Calculations on cubic Y2O3 (Ia-3) with r2SCAN with the gap of HSE06, with independent particles yield a maximum principal long-wavelength index of refraction of 1.89 and a Wemple–DiDomenico oscillator energy of 10.5 eV.
With DFT (r2SCAN), we obtain for tetragonal BaMoO4 a ρ of 4.91 g/cm3, an energy above the lowest-energy combination of other phases of -116 meV/atom and an atomization energy per atom of 5.93 eV/atom. In the lab, BaMoO4 (I41/a) shows a density of 4.975 g/cm³ (scheelite).
With r2SCAN0, we obtain for Ca3MgO4 (Cmmm) (remark: without LO-TO splitting) an ω_max(Γ) of 554 cm^-1.
Calculations on MnP-type CrP (spin-paired calculation) with DFT (r2SCAN) yield an atomic volume of 12 Å³ per atom. Experimentally, CrP (Pnma) has a volume of 12.47 Å³/atom (diffraction).